Computed values

Calculations on the Rh-Co compound RhCo (R3̄m, no. 166) (+3.6% isotropic strain within the (112̄0) plane) with PW91 yield a net spin moment of 1.2 μB/atom. Calculations on the titanium vanadium oxide TiVO₄ (Cmmm, no. 65) (+1.5% axial strain in the [001] direction) with optB88-vdW yield a net spin moment of 0.2 μB/atom. Calculations on the nickel platinum fluoride NiPtF₆ (R3̄, no. 148) with PBE yield a net spin moment of 0.2 μB/atom. In the lab, NiPtF6 (R-3) shows a saturation moment per atom of 0.136 μB (LiSbF6 type, 4.2 K, magnetization vs 1/H). Calculations on the Mn-Pd compound MnPd₂ (Pnma, no. 62) (+2% isotropic strain within the (001) plane) with r2SCAN yield a net spin moment of 0.0 μB/atom. With rev-vdW-DF2, we obtain for MnHfO₂Br₂ (Pmm2, no. 25) (under uniaxial strain of +3.6% in the [010] direction, other dimensions fixed) a net spin moment of 0.0 μB/atom. Calculations on zincblende MnTe (at 3 GPa) with r2SCAN yield a net spin moment of 2.5 μB/atom. Calculations on CoFe (R-3m) with LDA yield a net spin moment of 1.6 μB/atom. Experiment gives CoFe (CuZn type, Pm-3m) a saturation moment per atom of 2.35 μB (0 K, ordered state). Calculations on an atomically thin sheet of MnPTe₃ with PBE yield a net spin moment of 0.3 μB/atom. With LDA, we obtain for W4CoAg (R-3m) a net spin moment of 0.0 μB/atom. Calculations on the cadmium vanadium oxide CdVO₃ (Cmcm, no. 63) (initial space group Cmc21) with LDA yield a net spin moment of 0.2 μB/atom. Experiment gives CdVO3 (Pnma) a net moment of 0.2 μB/atom (roughly, at 2 K, by SQUID magnetometry, on a polycrystal). Calculations on NaMn7O7F (P3m1) (+1.6% uniaxial strain along [0001]) with PBE (remark: not the ground state) yield a net spin moment of 2.2 μB/atom. Calculations on grattarolaite (Fe3PO7) (R3m) (+2.4% biaxial strain in the (0001) plane) with PBE (remark: not the ground state) yield a net spin moment of 1.4 μB/atom. Calculations on the potassium manganese fluoride KMnF₃ (P4/mmm, no. 123) (using the KFeF₃ cell parameters) with rSCAN yield a net spin moment of 0.0 μB/atom. With PBE, we obtain for the Mn-Fe-Co-Ni compound MnFe₂CoNi₈ (Pmm2, no. 25) (+0.8% isotropic strain within the (010) plane) a net spin moment of 1.3 μB/atom. Calculations on the Mn-Fe compound MnFe₇ (Cmmm, no. 65) with RPBE (remark: doubtful) yield a net spin moment of 1.5 μB/atom. With PBEsol, we obtain for the Co-Pd-Ni compound Co₂PdNi₂ (R3̄m, no. 166) (-1% isotropic strain within the (0001) plane) a net spin moment of 1.0 μB/atom.